Calculated properties

When trigonal MgZn2O3 [No. 156] (under uniaxial strain of +1.5% in the [0001] direction, other dimensions fixed) is calculated with PBE+D3, the E_strained − E_unstrained is 2.001 meV/atom and the σ_uniaxial (tensile > 0) is 2.922 GPa. When hexagonal molybdenum monophosphide is calculated with DFT-PBEsol (remark: without LO-TO splitting), the maximum zone-center phonon frequency (no LO-TO splitting) is 411 cm-1. In experiments on it, the highest zone-centre phonon is 409 cm⁻¹ (single crystal, Raman at room temperature). We ran DFT-PBEsol on Ti2CuAl [P3m1] and found that its lowest optical phonon frequency at Γ (imaginary shown as negative) is 102.5 cm-1. We ran EAM (force field) on cubic TiTaMo2 [No. 225] and found that its atomic volume is 16.5 Å^3/atom. When tetragonal In2NAs [No. 115] is calculated with DFT-PBEsol, the lowest optical phonon frequency at Γ (imaginary shown as negative) is 72.04 cm-1. When hexagonal lutecium (Lu) [No. 194] (2 GPa) is calculated with DFT-PBE (remark: without LO-TO splitting), the maximum zone-center phonon frequency (no LO-TO splitting) is 129 cm-1. When hcp Re [P63/mmc] (at 2 GPa) is calculated with DFT-PBE, the calculated E_gap is 0.00 eV. As measured, Re (P63/mmc) at ambient pressure has a band gap of 0 eV (a metal, no gap). When Nb2AlC MAX phase [No. 194] (+3.6% uniaxial strain parallel to [0001]) is calculated with DFT-PBEsol, the mean transverse strain ε_trans is -0.924 %. We ran DFT-PBEsol on WMoN [I-4m2] and found that its volumetric mass density is 13.74 g/cc, its mean nearest-neighbor separation is 2.085 Å, its unit-cell parameter a is 4.227 Å, its c lattice constant is 7.948 Å and its mean N-site bond distance (CN = 6) is 2.106 Å. When cubic K4H3I [No. 221] is calculated with DFT (LDA), the electron effective mass m* is 0.52 m_e. When trigonal AlB2N2P [No. 156] is calculated with HSEsol, the calculated smallest direct gap is 2.403 eV. We ran MACE-MPA-0 (machine-learned potential) on δ-titanium dihydride and found that its atomic volume is 7.1 Å^3/atom. As measured, it has a volume of 7.42 Å³/atom (diffraction).